[HSE06] In2Al2PAs3 (R3m), +3.38% shear strain between [1-100] and [11-20]: computed E_gap = 1.4 eV
[r²SCAN+D3(BJ)] Hf2TiSe4S2 (C2/m): computed E_gap = 0.3 eV
[LDA] PbCdSn2Te4 (C2/m): computed E_gap = 0.0 eV
[PBEsol] RbNa2OCl (P4/mbm): computed E_gap = 1.1 eV
[B3PW91] Ra2AuInO4 (P4/mmm), +1.5% biaxial strain in the (110) plane, other dimensions held: computed E_gap = 2.8 eV
[HSE06] w-aluminum nitride, -3.6% biaxial strain in the (10-10) plane: computed E_gap = 5.9 eV [expt.: unstrained AlN (2H, P63mc): band gap 6.05 eV (direct)]
[N12-SX] ScGaO3 (Pcca): computed E_gap = 5.6 eV
[SCAN0] K4InI3Br2 (C2/m): computed E_gap = 4.3 eV
[HSE06] CdZnS2 (R3m), +1.5% shear strain between [0001] and [11-20]: computed E_gap = 2.4 eV
[r²SCAN] CsRbCd2P2 (P4mm), on the lattice of CsRbCd2As2: computed E_gap = 0.7 eV
[PBEsol+DMFT] Mo3ZrSe8 (P-3m1): computed E_gap = 0.0 eV
[rev-vdW-DF2] BaP3 (P21/c): computed E_gap = 1.3 eV
[GW (G0W0@PBEsol)] CdZn2SeS2 (Cc): computed E_gap = 2.2 eV
[HSE06+D3(BJ)] CdI2-type tin diselenide, +1.5% biaxial strain in the (0001) plane: computed E_gap = 1.2 eV [expt.: unstrained SnSe2 (P-3m1): band gap 1.0 eV]
[rSCAN] AuSn2 (R-3m), +2.25% shear strain between [11-20] and [0001]: computed E_gap = 0.0 eV [expt.: unstrained AuSn2 (Pbca): band gap 0 eV (a metal, no gap)]
[sX-LDA] HfZr2Cu (P4/mmm), +1.6% biaxial strain in the (001) plane, other dimensions held: computed E_gap = 0.0 eV
[N12-SX] chalcostibite copper antimony disulfide, -2.4% biaxial strain in the (100) plane: computed E_gap = 1.4 eV [expt.: unstrained CuSbS2 (Pnma): band gap 1.5 eV (approximate)]
[ωB97X] NaSnGaF6 (P3), on the lattice of InSnGaF6: computed E_gap = 9.9 eV
[WC] Rb2CuAgZn2Se4 (C2/m): computed E_gap = 1.5 eV
[vdW-DF-cx] nitrogen (N) (Cmcm), +3% uniaxial strain along [010], other dimensions held: computed E_gap = 6.6 eV [expt.: N2 (Pa-3): optical gap 8.5 eV (film, 6 K, VUV absorption)]
[r²SCAN] NiAu2CuSn2 (Immm), at 8 GPa: computed E_gap = 0.0 eV
[HSE06] Ga2Al3P2Sb3 (R3m): computed E_gap = 1.0 eV